TlGaSTe [No. 156] (under biaxial strain of +2% in the (0001) plane) was studied in r2SCAN+D3(BJ), where its mean atomic volume equals 29.6 Å^3/atom.
Cd3Be2Te5 [No. 44] was studied in PET-OMat-S (machine-learned potential), where its mean atomic volume equals 30.2 Å^3/atom.
Within rev-vdW-DF2, IrPO2F6 [No. 65] is found to have a mean atomic volume of 13.1 Å^3/atom.
Within GGA-PBEsol, TiPdNi4 [No. 216] is found to have a mean atomic volume of 11.8 Å^3/atom.
La2ZnIrO6 [No. 14] (at p = 5 GPa) was studied in r²SCAN, where its mean atomic volume equals 12.3 Å^3/atom.
Within GGA-PBEsol, HfNb2WO10 [No. 75] (at p = 10 GPa) is found to have a mean atomic volume of 12.0 Å^3/atom.
OsCoSn4 [No. 97] was studied in GGA-PBEsol, where its mean atomic volume equals 18.6 Å^3/atom.
Ag2S3 [R-3m] (at 5 GPa) was studied in LDA, where its mean atomic volume equals 16.2 Å^3/atom.
Experiment gives C18H8N4O2 (C2/m) a volume of 10.04 Å³/atom (296 K, diffraction). C18H8N4O2 [No. 12] was studied in r2SCAN+D3(BJ), where its mean atomic volume equals 9.6 Å^3/atom.
Within r²SCAN, TaVCo4Mo2 [No. 115] is found to have a mean atomic volume of 12.8 Å^3/atom.
Within r²SCAN, Rb2CaHgF6 [No. 225] is found to have a mean atomic volume of 18.3 Å^3/atom.
K2MnF4 [Fmmm] was studied in MACE-MPA-0+D3(BJ) (machine-learned potential), where its mean atomic volume equals 17.1 Å^3/atom.
Within MACE-MPA-0+D3(BJ) (machine-learned potential), xenon [No. 229] is found to have a mean atomic volume of 63.9 Å^3/atom.
Within PET-OMAD-S (machine-learned potential), ZrVMoGa4 [No. 119] is found to have a mean atomic volume of 15.4 Å^3/atom.
Within PET-OMat-S (machine-learned potential), MgCd3Te4 [Fmm2] is found to have a mean atomic volume of 35.9 Å^3/atom.
Within HSE06+D3(BJ), Al4Te2SeS [No. 160] is found to have a mean atomic volume of 25.6 Å^3/atom.
Within GGA-PBEsol, Co2Cu5Al [R-3m] (+1.5% uniaxial strain along [0001]) is found to have a mean atomic volume of 11.6 Å^3/atom.
Sc6AlGaO2 [No. 69] was studied in r²SCAN, where its mean atomic volume equals 17.0 Å^3/atom.
Experiment gives ReSTe (F-43m) a volume of 21.19 Å³/atom (diffraction). ReSTe [No. 216] was studied in PET-OMAD-S (machine-learned potential), where its mean atomic volume equals 21.1 Å^3/atom.
Experimentally, unstrained CaGeO3 (P-1) has a volume of 14.31 Å³/atom (diffraction). Within r²SCAN, calcium metagermanate wollastonite (under biaxial strain of +0.8% in the (001) plane) is found to have a mean atomic volume of 14.7 Å^3/atom.
Within r²SCAN, Cu3AsS3Se [No. 40] is found to have a mean atomic volume of 18.9 Å^3/atom.
In the lab, C17H22B10 (P-1) shows a volume of 9.63 Å³/atom (293 K, diffraction). C17H22B10 [No. 2] was studied in PET-OMAD-S+D3(BJ) (machine-learned potential), where its mean atomic volume equals 8.7 Å^3/atom.
WNb2S6 [No. 187] (at p = 0.5 GPa) was studied in GFN1-xTB (tight binding) (remark: doubtful: it relaxed to a cell whose proportions differ from the given one's by over 8%), where its mean atomic volume equals 16.6 Å^3/atom.
Sc4GeTe3 [Cmmm] (P2/m order) was studied in GGA-PBEsol, where its mean atomic volume equals 23.6 Å^3/atom.